DFT results

At the PBEsol level, L12 AgAu3 ((001) biaxial strain, ε = +0.5%) shows a DOS near EF (about ±0.2 eV) of 0.262 states/eV per atom, an avg. Fermi velocity vF of 9.997 10⁵ m/s, a strain energy of 0.352 meV atom⁻¹ and a mean in-plane normal stress in the tension-positive convention of 0.603 GPa.
According to PBE, a sheet of VReSe2S2 has a theoretical electronic band gap of 1.06 eV.
At the PBE+D3 level, Mg3Zn5S7Se (space group P3m1) (remark: doubtful: it includes the strain energy of another functional's geometry) shows an E_form of -1.08 eV atom⁻¹.
At the PBEsol level, PdPt5Ge3 (space group Amm2) (under an applied pressure of 8 GPa) shows a DOS near EF (about ±0.2 eV) of 0.219 states/eV per atom.
At the PBEsol level, Ge5Si (space group Imm2) shows a theoretical electronic band gap of 0.30 eV.
At the PBE level, NaAu3Se2 (space group P-3m1) (remark: doubtful) shows a mean high-frequency relative permittivity of 7.993 and a long-wavelength index of refraction (isotropic average) of 2.827.
At the PBEsol level, MnNi2Si (space group Fm-3m) shows a V/N of 11.1 Å^3/atom.
According to PBE, Cu2CoSnSe4 (space group C2) ((001) biaxial strain, ε = +2%) has a longest Sn–neighbour distance in the first coordination sphere of 2.665 Å and a lattice strain perpendicular to the (001) planes of -1.608 %.
According to SevenNet-l3i5 (machine-learned potential), SrMg4Ti (space group P-6m2) (remark: without LO-TO splitting) has a highest phonon wavenumber at q = 0 (without LO–TO splitting) of 320 cm-1.
At the PBE level, a sheet of AlIn4GaTe3Se3 shows a hole effective mass (harmonic mean over directions) of 2.682 m₀.
At the PBE level, HfZrNbN3 (space group I4mm) ((001) biaxial strain, ε = -0.8%) shows a lattice strain perpendicular to the (001) planes of 0.371 %.
At the PBE0 level, InAs shows a theoretical electronic band gap of 0.75 eV. Experiment gives InAs (F-43m) a band gap of 0.36 eV (sphalerite, at Γ).
According to PBEsol, cochromite (CoCr2O4) ((001) biaxial strain, ε = -2.4%) has a V/N of 10.0 Å^3/atom. In experiments on unstrained CoCr2O4 (Fd-3m), the volume is 10.34 Å³/atom (diffraction).
According to PET-OMat-S (machine-learned potential), RuNi2Al6 (space group P-3m1) has a K0 of 113 GPa.
According to PBEsol, In3Ga2AlP6 (space group Cm) has an effective mass of electrons of 0.11 m₀.
According to LDA, HfNbN2 (space group P4/mmm) (remark: doubtful: it includes the strain energy of another functional's geometry) has an E_form of -1.75 eV atom⁻¹.
At the PBEsol+D3 level, AlN (space group Fm-3m) (+2% uniaxial strain along [111], other dimensions held) shows a strain energy of 6.969 meV atom⁻¹ and a σ (uniaxial, tension positive) of 13.36 GPa.
According to PBEsol, Ti3Co3Si2Ge (space group P-6) ((0001) biaxial strain, ε = -1%) has a DOS near EF (about ±0.2 eV) of 0.713 states/eV per atom, a strain energy of 2.414 meV atom⁻¹ and a mean in-plane normal stress in the tension-positive convention of -3.078 GPa.
At the PBEsol level, antiperovskite Co3GaN shows a ρ of 8.571 g/cm^3, an avg. NN distance rNN of 2.001 Å, a unit-cell parameter a of 3.696 Å and a mean bond length between the Co site and its 2 nearest neighbours of 1.848 Å.
According to PBE, FeGa2Se4 (space group P-42m) (remark: not the ground state) has a DOS near EF (about ±0.2 eV) of 0.155 states/eV per atom, a spin polarization near EF of -99.51 % and a largest single-site spin moment (m_max) of 3.431 Bohr magnetons.
At the rev-vdW-DF2 level, InBr3 (space group P2_1/c) shows a ρ of 4.265 g/cm^3, an avg. NN distance rNN of 2.526 Å, a unit-cell parameter a of 9.131 Å, a length of lattice vector b of 5.586 Å, a cell length c of 11.36 Å and a lattice parameter β (conventional cell) of 107.6 degrees. When InBr3 (C2/m) is measured, the density is 4.74 g/cm³ (298 K).
According to r²SCAN+rVV10, AlTaSe4 (space group P-6m2) (under an applied pressure of 1.5 GPa) has a theoretical electronic band gap of 0.00 eV.
At the PET-MAD-S 1.6 (machine-learned potential) level, In4GaAlN6 (space group Cm) shows a frequency of the lowest Γ-point optical mode (negative values denote imaginary frequencies) of 77.23 cm-1.
At the WC level, L12 Pt3Cd shows a DOS near EF (about ±0.2 eV) of 1.006 states/eV per atom.